Compound; Space group; System; experiment; Functional; Remark; E_vac − EF [eV]
tetragonal strontium gold silicide (SrAuSi3); I4mm; (100) facet, film thickness 6.6 Å; -; DFT-LDA; -; 3.92
HfSTe; -; substitutional vanadium on the hafnium site in a sheet, doped with 14.3% vanadium, biaxially strained in-plane by +2%; -; DFT-LDA; doubtful; 5.36
rock-salt NbC; Fm-3m; (001) surface, 13.5 Å film; NbC (Fm-3m): work function 4.1 eV; DFT (r2SCAN); -; 3.58
silver subfluoride (Ag2F); P-3m1; (10-10) surface, 5.1 Å film; -; DFT (PBEsol); -; 6.03